Calculated properties

| formula | symmetry | case | method | remark | volume [Å³ per atom] | observed |
|---|---|---|---|---|---|---|
| Al2TeS4 | C2/m | - | r²SCAN+D4 | - | 23.5 | - |
| Sr2IrO4 | I4/mmm | P = 15 GPa | r2SCAN | - | 12.9 | Sr2IrO4 (I41/acd) at ambient pressure: volume 13.89 Å³/atom (diffraction) |
| CrPt2Al | P4/mmm | - | PET-OMat-S (machine-learned potential) | - | 14.8 | - |
| ScAuTe2 | R-3m | - | PBEsol | - | 25.3 | - |
| Ba2MnO3 | P-3m1 | P = 4 GPa | PET-OMat-S (machine-learned potential) | - | 17.2 | Ba2MnO3 (Cc) at ambient pressure: volume 17.88 Å³/atom (diffraction) |
| Hg3MgSe2Te2 | R3m | - | r2SCAN | - | 31.8 | - |
| FeIr3 | Pm-3m | +1.6% uniaxial strain along [001] | PET-OMat-S (machine-learned potential) | - | 14.0 | - |
| LaAlSe3 | R-3c | - | MS1 | - | 24.0 | - |
| Nb2Au4Cd3 | P-3m1 | - | r2SCAN | - | 18.5 | - |
| InGaPSb | R3m | [11-20] axis strained uniaxially by -3% | PBEsol | - | 26.7 | - |
| Y3MoO6 | R-3 | - | r2SCAN | doubtful: a missing or small moment may come from starting with too little spin, or none | 13.2 | - |
| Nb11Ru | Immm | [010] axis strained uniaxially by -3% | r2SCAN | - | 17.3 | - |